DFT results

Compound, Symmetry, System, experiment, Method, Remark, Result
ordered Ga0.5Al0.5N, No. 123, +1.6% equibiaxial strain in (001), -, PBEsol, without LO-TO splitting, maximum zone-center phonon frequency (no LO-TO splitting) 660 1/cm
ordered Ge1.5Si1.5N4, No. 6, +1.5% uniaxial deformation along [100], -, HSE06@PBE, -, theoretical bandgap 4.8 eV
ferruccite (NaBF4), No. 63, +3.6% [010]/[001] shear strain, -, LDA, -, me* 0.61 m_0
ilmenite NiTiO3, -, -2.4% uniaxial deformation along [1-100], "unstrained NiTiO3 (R-3): saturation moment per atom 0.446 μB (in a saturating field, 1.5 K, pulsed-field magnetisation)", PBE+U, -, magnetic moment per atom 0.4 μ_B/atom
CdCuGa4O8, No. 216, -, -, MACE-MPA-0 (machine-learned potential), -, Voigt–Reuss–Hill shear modulus 49.79 GPa; Young's modulus E in the Hill approximation 134.2 GPa; c11 185.9 GPa; c12 126.8 GPa; c44 70.61 GPa; isotropic Poisson ratio (VRH) 0.347
Mg6Zn2BN, P4/mmm, -, -, MACE-MPA-0 (machine-learned potential), -, c44 20.75 GPa
Ag5PS4I2, No. 38, -1% equibiaxial strain in (001), -, r2SCAN+D3(BJ), -, atomic volume 24 A^3/atom
Au2CuIn, No. 47, -, -, PET-OMat-S (machine-learned potential), -, frequency of the lowest Γ-point optical mode (negative values denote imaginary frequencies) 33.35 1/cm
Cu2WS4, -, "2D form, +4% in-plane biaxial strain", -, PET-OMat-S (machine-learned potential), -, strain energy 22.60 meV atom⁻¹; average in-plane stress (tensile positive) 1.935 N/m
Mg5ZnO6, No. 65, under 5 GPa, -, PBEsol, -, reciprocal of the direction-averaged inverse hole effective mass 0.809 m_0
ordered Zr0.8Ti0.2N, No. 12, -, -, PBEsol, doubtful: it includes the strain energy of another functional's geometry, formation energy from the elements -2.1 eV/atom
V3Nb3CN5, Cm, -, -, PBE, -, atomic volume 10 A^3/atom
Li2O, Fm-3m, -, volume 8.23 Å³/atom (diffraction), SevenNet-0 (machine-learned potential), -, atomic volume 8 A^3/atom
Al6PAs5, No. 6, -, -, LDA, -, reciprocal of the direction-averaged inverse hole effective mass 0.243 m_0
HfTaNb2N4, No. 12, "+2% [100] uniaxial strain, lateral dimensions fixed", -, PET-OMat-S (machine-learned potential), -, "strain energy 5.234 meV atom⁻¹; uniaxial stress (+ tensile, − compressive) 7.393 GPa"
SnSi3C2Ge2, Cm, +2% uniaxial strain along [100], -, GFN1-xTB (tight binding), -, density of states N(E) averaged over approximately EF ± 0.2 eV 0.053 states/eV per atom
CuGaSSe, No. 9, +2.4% equibiaxial strain in (100), unstrained CuGaSSe (I-42d): band gap 2.08 eV (experimental value quoted from Samanta), B3LYP, -, theoretical bandgap 1.5 eV
InGaS3, No. 194, -, InGaS3 (P61): band gap 2.73 eV (imaging spectroscopic ellipsometry), PBEsol, -, theoretical bandgap 0.0 eV
TiVFe2, No. 123, -, -, MACE-MPA-0 (machine-learned potential), -, atomic volume 12 A^3/atom
Zn3SeTe2, No. 156, -, -, SevenNet-0 (machine-learned potential), -, atomic volume 28 A^3/atom
zinc-blende GaAs, No. 216, -, bulk modulus 78.4 GPa (zincblende), PBEsol, -, bulk modulus K 70 GPa
ordered CdTe0.5S0.5, No. 115, -, -, PBE, -, theoretical bandgap 0.6 eV
FeNbAs2Cl2, No. 187, +2% equibiaxial strain in (0001), -, PBE+D3(BJ), -, magnetic moment per atom 0.1 μ_B/atom
TaNbW2Si8, No. 65, ordered Cmmm structure with 50% unlike-atom pairs, -, PET-OMAD-S (machine-learned potential), -, atomic volume 14 A^3/atom